Formula & Symmetry & experiment & Theory & Mean atomic volume [Å3/atom] \\
\hline
LaNb3O6 (lanthanum niobium oxide) & P6_3/mcm & - & DFT-r2SCAN & 13.6 \\
Sr3TeS2 & P-3m1 & - & r²SCAN+rVV10 & 30.2 \\
O3 P2 & P2_1 & O3 P2 (P21/m): volume = 16.60 Å³/atom (diffraction) & HSE06+D3 & 13.3 \\
B1 Hf3 O1 Te1 & Pmma & - & DFT-r2SCAN & 16.0 \\
B2AsPS6 & R3 & - & r²SCAN+rVV10 & 19.7 \\
Hf7Nb2N9 (hafnium niobium nitride) & Fm-3m & - & DFT-r2SCAN & 11.4 \\
Y6Mg22Zr & R3m & - & DFT-r2SCAN & 25.0 \\
C2 N4 Sr3 Te1 & Pnnm & - & DFT-HSE06 & 20.9 \\
RbSc22C17 (rubidium scandium carbide) & P-1 & - & DFT-r2SCAN & 15.7 \\
B2 Cr1 Ga1 O6 & R-3 & - & DFT-r2SCAN & 8.6 \\
Sc4TeS5 & C2/m & - & DFT-r2SCAN & 22.7 \\
Cu1 Ge4 Hf4 Se12 & R3m & - & r²SCAN+D4 & 24.3 \\